Calculated properties

[GGA-PBEsol] PbGe₃ (P6̄m2, #187), in the SnGe₃ lattice: D(E) averaged from about 0.2 eV below to about 0.2 eV above E_F = 0.155 states/eV per atom
[r²SCAN] HfTaC2 (P4/mmm), at 15 GPa: D(E) averaged from about 0.2 eV below to about 0.2 eV above E_F = 0.242 states/eV per atom
[rev-vdW-DF2] MnMoAs₂Cl₂ (Cm, #8): D(E) averaged from about 0.2 eV below to about 0.2 eV above E_F = 0.482 states/eV per atom, near-E_F spin polarization = -4.25 %, highest spin magnetic moment among all atomic sites = 2.635 μ_B
[vdW-DF-cx] FeB (iron monoboride) (Pnma, #62): D(E) averaged from about 0.2 eV below to about 0.2 eV above E_F = 0.784 states/eV per atom, near-E_F spin polarization = -76.33 %, highest spin magnetic moment among all atomic sites = 1.131 μ_B [experiment: ordered moment = 1.1 μB (for Fe, 4 K, magnetisation)]
[GGA-PBEsol] Pd₃Au₃Sn₂ (R3̄m, #166): D(E) averaged from about 0.2 eV below to about 0.2 eV above E_F = 0.379 states/eV per atom
[r²SCAN] PtNi₅ (Pmmm, #47): D(E) averaged from about 0.2 eV below to about 0.2 eV above E_F = 1.236 states/eV per atom, near-E_F spin polarization = -73.12 %, highest spin magnetic moment among all atomic sites = 0.807 μ_B
[r²SCAN] Ta2NbSi6 (C222): D(E) averaged from about 0.2 eV below to about 0.2 eV above E_F = 0.322 states/eV per atom
[GGA-PBEsol] FeCoCu (P3m1), on the lattice of FeCoPt (remark: doubtful): D(E) averaged from about 0.2 eV below to about 0.2 eV above E_F = 1.202 states/eV per atom, near-E_F spin polarization = -69.93 %, highest spin magnetic moment among all atomic sites = 2.585 μ_B
[r²SCAN] GaSb (gallium antimonide) (Cmcm, #63), P = 2 GPa: D(E) averaged from about 0.2 eV below to about 0.2 eV above E_F = 0.368 states/eV per atom, Fermi velocity averaged over the Fermi surface = 9.586 10⁵ m/s, enthalpy relative to the R3̄m phase = -278.5 meV/atom
[GGA-PBEsol] FeCo₂Pd₅ (Pm, #6): D(E) averaged from about 0.2 eV below to about 0.2 eV above E_F = 0.922 states/eV per atom, near-E_F spin polarization = -66.10 %, highest spin magnetic moment among all atomic sites = 2.990 μ_B
[LDA] RuCo₂PtAl₄ (Cmmm, #65), (001) in-plane biaxial strain of -0.5%: D(E) averaged from about 0.2 eV below to about 0.2 eV above E_F = 0.350 states/eV per atom, energy relative to the unstrained structure = 0.493 meV/atom, mean in-plane stress σ_∥ (positive = tensile) = -1.589 GPa
[revTPSS] InBNSb (P3m1, #156): D(E) averaged from about 0.2 eV below to about 0.2 eV above E_F = 0.139 states/eV per atom
[r²SCAN] Ru₂RhCoAl₄ (P4/mmm, #123) (remark: doubtful): D(E) averaged from about 0.2 eV below to about 0.2 eV above E_F = 0.352 states/eV per atom
[GGA-PBE] CeRu₂Si₂ (I4/mmm, #139) (remark: doubtful): D(E) averaged from about 0.2 eV below to about 0.2 eV above E_F = 1.055 states/eV per atom
[GGA-PBE] L11 PtCu (R3̄m, #166), ε_[0001] = -2%, uniaxial: D(E) averaged from about 0.2 eV below to about 0.2 eV above E_F = 0.458 states/eV per atom, Fermi velocity averaged over the Fermi surface = 6.926 10⁵ m/s, energy relative to the unstrained structure = 4.818 meV/atom, stress along the uniaxial loading direction (positive for tension) = -5.459 GPa
[GGA-PBE] Fe₃PtB₄ (Imm2, #44): D(E) averaged from about 0.2 eV below to about 0.2 eV above E_F = 0.537 states/eV per atom, near-E_F spin polarization = -61.22 %, highest spin magnetic moment among all atomic sites = 1.450 μ_B